First-principles data

- InZrAg (P63/mmc): PET-MAD-S 1.6 (machine-learned potential) elastic constant C44 41.25 GPa, Poisson's ratio (Hill average) 0.291, longitudinal speed of sound in a polycrystal 4.229 km/s, transverse speed of sound in a polycrystal 2.294 km/s, elastic Debye temperature 279.5 K
- NbPt2 (Immm): DFT-PBEsol volume 15.5 Å³ per atom [experiment: volume 15.60 Å³/atom (diffraction)]